Calculated properties

[PET-OMAD-S (machine-learned potential)] OsSe2 (space group Pa-3) (remark: without LO-TO splitting): highest phonon wavenumber at q = 0 (without LO–TO splitting) = 266 cm-1
[DFT-PBE] NaCl-type SrS, +3.6% biaxial strain in the (001) plane, other dimensions held (remark: doubtful): electron effective mass m* = 0.44 m_0
[PET-MAD-S 1.6 (machine-learned potential)] AlB2-type NbB2 (space group P6/mmm), +1% uniaxial strain along [11-20]: average volume per atom = 9 Å³/atom
[RPBE] cubic CsAu (space group Pm3̄m), -0.5% biaxial strain in the (001) plane: computed smallest direct gap = 1.397 eV
[DFT (LDA)] cubic NbCu₂Al (space group Fm3̄m): C44 = 76.11 GPa, Poisson's ratio (Hill) = 0.386, aggregate compressional wave velocity VP = 5.572 km/s, speed of sound (shear waves, polycrystal) = 2.404 km/s, θD from elastic constants = 340.4 K
[PET-OMAD-S (machine-learned potential)] cubic ordered Na₀.₂₅Li₀.₇₅ (space group Fm3̄m): highest Gamma-point phonon wavenumber of the calculated cell = 268.9 cm-1, enthalpy of mixing ΔH_mix with respect to pure Im3̄m lithium and Im3̄m sodium = 38.48 meV per atom
[DFT (r2SCAN)] body-centered cubic Na: density of states N(E) averaged over approximately EF ± 0.2 eV = 0.444 states/eV per atom, average electron speed at the Fermi level = 11.15 10⁵ m/s
[DFT-PBE] cubic ScN, +2% uniaxial strain along [001]: average volume per atom = 12 Å³/atom; vs expt.: unstrained ScN (Fm-3m): volume = 10.94 Å³/atom (diffraction)
[DFT-PBEsol] half-Heusler MgNiBi (space group F-43m): C44 = 36.75 GPa, Poisson's ratio (Hill) = 0.280, aggregate compressional wave velocity VP = 3.941 km/s, speed of sound (shear waves, polycrystal) = 2.177 km/s, θD from elastic constants = 267.6 K
[DFT (LDA)] cubic Ca₃PCl₃ (space group Pm3̄m), +1.5% biaxial strain in the (001) plane: strain-induced change in total energy = 4.185 meV per atom, average in-plane stress (σxx + σyy)/2 (tensile > 0) = 1.738 GPa
[DFT-PBEsol] rhombohedral GeC (space group R3̄m): hole effective mass (harmonic mean over directions) = 0.308 m_0, arithmetic mean of the Voigt and Reuss shear moduli = 133.7 GPa, VRH Young's modulus = 315.2 GPa, C11 = 383.3 GPa, C12 = 69.95 GPa
[optB88-vdW] tetragonal perovskite PbTiO₃, +2.4% biaxial strain in the (001) plane: average volume per atom = 13 Å³/atom; vs expt.: unstrained PbTiO3 (P4mm): volume = 12.67 Å³/atom (158 K, diffraction)